Calculated properties

Pt2GeSi in Pmc21 | PET-MAD-S 1.6 (machine-learned potential) | volume per atom 16 Å3/atom
InSc$_{3}$O$_{6}$ in Cm, +2.4% biaxial strain in the (010) plane | DFT (PBE) | volume per atom 13 Å3/atom
HfZrTi$_{2}$O$_{8}$ in P$\bar{4}$m2, -2.4% biaxial strain in the (110) plane | AM05 | volume per atom 12 Å3/atom
TiNbCo$_{4}$Al$_{2}$ in R$\bar{3}$m | DFT (PBE) | volume per atom 13 Å3/atom
B1 lithium hydride, -3% uniaxial strain along [110] | DFT (LDA) | volume per atom 7 Å3/atom [measured: unstrained LiH (Fm-3m): volume 8.16 Å³/atom (diffraction)]
GaAl$_{2}$P$_{3}$ in P3m1 | DFT (PBE) | volume per atom 21 Å3/atom
ordered Ta$_{0.25}$Nb$_{0.75}$ in Pm$\bar{3}$n | revPBE | volume per atom 19 Å3/atom
PbSiGe2 in P-4m2 | DFT (PBEsol) | volume per atom 26 Å3/atom
lanthanum monochloride in R$\bar{3}$m | DFT (LDA) | volume per atom 30 Å3/atom
Nb$_{3}$Mn$_{8}$Al in P3m1, -1% biaxial strain in the (0001) plane | PET-OMat-S (machine-learned potential) | volume per atom 13 Å3/atom
NbCo$_{2}$Ga in P4/mmm | PET-OMat-S (machine-learned potential) | volume per atom 13 Å3/atom [measured: NbCo2Ga (Fm-3m): volume 13.17 Å³/atom (diffraction)]
ordered AlSe$_{0.5}$S$_{0.5}$ in P$\bar{6}$m2 | DFT (LDA) | volume per atom 22 Å3/atom
ordered GaSe$_{0.25}$S$_{0.75}$ in P3m1, -0.75% biaxial strain in the (0001) plane | PBE+D3(BJ) | volume per atom 22 Å3/atom
Mg2SSe in P3m1 | PBEsol+U | volume per atom 24 Å3/atom
WMo3Te8 in Pm, +2% uniaxial strain along [010] | PBE+D3(BJ) | volume per atom 25 Å3/atom
In2Al3N5 in R3m | DFT (PBEsol) | volume per atom 12 Å3/atom
B2 CdAg | DFT (PBE) | volume per atom 19 Å3/atom [measured: volume 18.46 Å³/atom (diffraction)]
titanium aluminide in P$\bar{6}$m2, -2% biaxial strain in the (0001) plane | DFT (PBE) | volume per atom 16 Å3/atom
Ti$_{4}$VN$_{5}$ in R$\bar{3}$m | MACE-MPA-0 (machine-learned potential) | volume per atom 9 Å3/atom
Hf$_{2}$ZrTiO$_{8}$ in Pmm2, +3% uniaxial strain along [100] | DFT (PBE) | volume per atom 14 Å3/atom
rock-salt ThN in Fm-3m | MACE-MPA-0 (machine-learned potential) | volume per atom 17 Å3/atom [measured: volume 17.01 Å³/atom (diffraction)]
Sr$_{2}$PbZrO$_{6}$ in P4/mmm, at 1.5 GPa | DFT (PBEsol) | volume per atom 14 Å3/atom
cubic perovskite BaMoO$_{3}$ | DFT (PBEsol) | volume per atom 13 Å3/atom
L21 VFe$_{2}$Al | DFT (LDA) | volume per atom 11 Å3/atom